{"formula": "Sr2PdO3", "sg": "Immm", "xc": "r2SCAN meta-GGA", "a-axis lattice constant [angstrom]": 3.540, "length of lattice vector b [angstrom]": 4.005, "c lattice constant [angstrom]": 12.82, "measured": "a = 3.534, b = 3.982, c = 12.841 Å (single crystal, 296 K, single-crystal X-ray diffraction, on the paper's own axes)"}
{"formula": "Zr2GeSiO8", "sg": "I-4, no. 82", "case": "substitutional Y impurity at the Zr site (YZr) (site 1 of 2), 1 out of 4", "xc": "GGA-PBEsol", "remark": "doubtful", "total magnetization of the cell [μ_B]": 0.003, "highest spin moment of any atom [μ_B]": 0.002}